DFT results

Q: What does HSE give for GaIn5Te8 (#82) (2 GPa)?
A: The N(E) within ~0.4 eV of EF is 0.214 states/eV per atom.

Q: What does rev-vdW-DF2 give for Re4S2Se5Te (#156)?
A: The N(E) within ~0.4 eV of EF is 0.878 states/eV per atom, the near-EF spin polarization is 2.35 % and the largest on-site spin moment is 0.285 μB.

Task: estimate the TM result for FeMnNbSc (#129).
Answer: N(E) within ~0.4 eV of EF 0.962 states/eV per atom and largest on-site spin moment 0.016 μB

Q: What does GGA-PBEsol give for PbV12As3 (#202)?
A: The N(E) within ~0.4 eV of EF is 0.893 states/eV per atom.

Task: estimate the GGA-PBEsol result for Zr6O3N (#146).
Answer: N(E) within ~0.4 eV of EF 0.415 states/eV per atom

When PtFe (P4/mmm) is measured, the ordered moment is 2.8 μB (for Fe, by neutron diffraction, on a bulk sample).
Q: What does LAK give for L10 PtFe (P4/mmm) (remark: not the ground state)?
A: The N(E) within ~0.4 eV of EF is 0.773 states/eV per atom and the largest on-site spin moment is 3.471 μB.

Q: What does BEEF-vdW give for Nb3VSe10 (Pm) (-1% biaxial strain in the (001) plane)?
A: The N(E) within ~0.4 eV of EF is 0.224 states/eV per atom, the strain energy per atom is 1.441 meV per atom and the mean in-plane stress (negative in compression) is -0.776 GPa.

Task: estimate the rev-vdW-DF2 result for Pt2Zr2VS10 (#164).
Answer: N(E) within ~0.4 eV of EF 0.259 states/eV per atom, near-EF spin polarization 58.59 % and largest on-site spin moment 1.169 μB

Task: estimate the r²SCAN result for GaNiW4S8 (#216) (remark: doubtful: the average over energy may be far from the value at the Fermi level itself, and can even change the other way).
Answer: N(E) within ~0.4 eV of EF 0.425 states/eV per atom

Task: estimate the HSE result for Zr2TiCo3Cu6 (Fmmm) (+1.6% biaxial strain in the (001) plane, other dimensions held).
Answer: N(E) within ~0.4 eV of EF 0.258 states/eV per atom, strain energy per atom 6.936 meV per atom and mean in-plane stress (negative in compression) 5.031 GPa

Q: What does WC give for Si5Se6 (#12)?
A: The N(E) within ~0.4 eV of EF is 0.351 states/eV per atom.

Q: What does TASK give for Ni7AuIn4 (P-6m2)?
A: The N(E) within ~0.4 eV of EF is 0.654 states/eV per atom.

Task: estimate the HSE result for VTi3S4Te4 (P3m1).
Answer: N(E) within ~0.4 eV of EF 0.264 states/eV per atom, near-EF spin polarization 5.18 % and largest on-site spin moment 1.879 μB

Q: What does GFN1-xTB (tight binding) give for spinel Ti2MgO4?
A: The N(E) within ~0.4 eV of EF is 1.100 states/eV per atom.

Measurements on Sr3Cu2Fe2O5Se2 (I4/mmm) find an ordered moment of 3.6 μB (for Fe, 2 K, neutron powder diffraction).
Task: estimate the r2SCAN+SOC result for Sr3Cu2Fe2O5Se2 (I4/mmm).
Answer: N(E) within ~0.4 eV of EF 0.206 states/eV per atom, largest on-site spin moment 3.875 μB and magnitude of the largest atomic orbital magnetic moment 0.032 μB

Task: estimate the r²SCAN result for Zn10NiMg (#44).
Answer: N(E) within ~0.4 eV of EF 0.202 states/eV per atom

Task: estimate the GGA-PBEsol result for Mn5B2Ga (#140) (at the lattice parameters of Mn5B2Si).
Answer: N(E) within ~0.4 eV of EF 0.856 states/eV per atom, near-EF spin polarization 14.74 % and largest on-site spin moment 1.279 μB

Task: estimate the GGA-PBEsol result for InGaCa (#194).
Answer: N(E) within ~0.4 eV of EF 0.407 states/eV per atom

Task: estimate the LDA (VWN) result for Pd6Fe5Ge (#71).
Answer: N(E) within ~0.4 eV of EF 0.865 states/eV per atom, near-EF spin polarization -62.29 % and largest on-site spin moment 2.927 μB

Q: What does GGA-PBEsol give for SnGa6Pd8Ge (#146) (under biaxial strain of +1% in the (0001) plane)?
A: The N(E) within ~0.4 eV of EF is 0.218 states/eV per atom, the strain energy per atom is 1.952 meV per atom and the mean in-plane stress (negative in compression) is 2.101 GPa.

Q: What does r2SCAN+SOC give for Pt7LuCa2P3 (#119)?
A: The N(E) within ~0.4 eV of EF is 0.300 states/eV per atom.

Task: estimate the r²SCAN result for Ga2Mo (#180) (+1.5% biaxial strain in (0001), no Poisson relaxation).
Answer: N(E) within ~0.4 eV of EF 0.385 states/eV per atom, strain energy per atom 8.041 meV per atom and mean in-plane stress (negative in compression) 4.923 GPa

Q: What does vdW-DF2 give for Ti4CuMg3N8 (#1) (at the lattice parameters of Mg3CdTi4N8)?
A: The N(E) within ~0.4 eV of EF is 0.327 states/eV per atom.

Q: What does optB88-vdW give for Bi9Cd4Sr9 (#55) (under biaxial strain of +1% in the (010) plane)?
A: The N(E) within ~0.4 eV of EF is 0.305 states/eV per atom, the strain energy per atom is 1.269 meV per atom and the mean in-plane stress (negative in compression) is 0.540 GPa.

Q: What does GGA-PBEsol give for Ba2CuNi3P8 (P-4m2) (-1.2% uniaxial strain along [110])?
A: The N(E) within ~0.4 eV of EF is 0.318 states/eV per atom, the strain energy per atom is 0.909 meV per atom and the σ (uniaxial, tension positive) is -1.314 GPa.

Task: estimate the SG4 result for Sn5Ge10Pb (P3m1).
Answer: N(E) within ~0.4 eV of EF 0.149 states/eV per atom

Q: What does LDA give for SnTi2ZrTe8 (#3)?
A: The N(E) within ~0.4 eV of EF is 0.494 states/eV per atom.

Q: What does rVV10 give for MoTa4Te10 (#160)?
A: The N(E) within ~0.4 eV of EF is 0.615 states/eV per atom.

Q: What does r²SCAN give for Ti3ZrB2 (#2) (+1.5% biaxial strain in (100), no Poisson relaxation)?
A: The N(E) within ~0.4 eV of EF is 0.720 states/eV per atom, the strain energy per atom is 6.955 meV per atom and the mean in-plane stress (negative in compression) is 5.108 GPa.

Q: What does AM05 give for Ni3PdTi2HfP4 (#6) (under biaxial strain of +1% in the (001) plane)?
A: The N(E) within ~0.4 eV of EF is 0.395 states/eV per atom.

Task: estimate the vdW-DF2 result for Mo3NbSSe7 (#6).
Answer: N(E) within ~0.4 eV of EF 0.420 states/eV per atom

Task: estimate the rVV10 result for CO2 (#225).
Answer: N(E) within ~0.4 eV of EF 0.800 states/eV per atom and relative total energy (Pbcn phase taken as zero) 3536 meV per atom